Computed values

| formula | symmetry | system | functional | remark | result | experiment |
|---|---|---|---|---|---|---|
| NbSiAs | P4/nmm, no. 129 | niobium-site tantalum, 1 in every 8 substituted | r²SCAN+rVV10 | doubtful: it includes the strain energy of another functional's geometry | substitutional energy 0.3 eV | - |
| BN | - | thin (110)-oriented layer, approx. thickness 9 Å, In instead of the outermost B | DFT (PBE) | - | density of states within about 0.2 eV of the Fermi energy 0.232 states/eV per atom | - |
| Ta3Br6Cl2 | - | two-dimensional (2D) nanosheet | DFT (PBEsol) | - | heat of formation -1.1 eV per atom | - |
| bct In (110) | - | slab thickness = 19.5 Å | r2SCAN meta-GGA | - | calculated bandgap 0.0 eV | bulk In (I4/mmm): band gap 0 eV (a metal, no gap) |
| antiferrodistortive SrTiO3 (100) | - | slab thickness = 11.1 Å | HSE06 hybrid DFT | - | calculated minimum direct band gap 4.039 eV | bulk SrTiO3 (perovskite, I4/mcm): band gap 3.26 eV (single crystal, 3 K, optical absorption) |
| Tl2VCS | P-6m2 | Pb substituting for Tl, 7.14% Pb | MS2 | - | density of states within about 0.4 eV of the Fermi energy 0.219 states/eV per atom; spin polarisation near the Fermi level 21.76 %; total magnetic moment per cell 7.046 μB; largest on-site spin moment 1.335 μB | - |
| Bi3SbSeTe5 | Pm, no. 6 | two-dimensional (2D) nanosheet, 2-layer stack | r²SCAN+D4 | doubtful | ionisation energy 5.0 eV | - |
| PdAuSn2 | - | thin (10-10)-oriented layer, approx. thickness 15 Å, Bi instead of the outermost Sn | r2SCAN meta-GGA | doubtful | density of states within about 0.2 eV of the Fermi energy 0.485 states/eV per atom | - |
| Nb2CN | Imm2, no. 44 | carbon-site boron, x_B = 25% | DFT-LDA | - | density of states within about 0.4 eV of the Fermi energy 0.603 states/eV per atom | - |
| trigonal Te | P3121 | (0001) surface, 9.9 Å film | PET-MAD-S 1.6 (machine-learned potential) | - | E_surf 0.4 J m⁻² | - |
| open-framework Si (Si24) | Cmcm | (001) surface, 19.0 Å film, hydrogen-capped | DFT (PBE) | - | calculated minimum direct band gap 0.574 eV | bulk Si (Cmcm): smallest direct gap 1.39 eV (powder, optical absorption edge) |
| AlBN2 | - | thin (11-20)-oriented layer, about 7 Å thick, orientation given in the ordered crystal's axes, with indium in place of the outermost aluminum | PBE0@PBE | - | electron affinity (EA) 2.8 eV | - |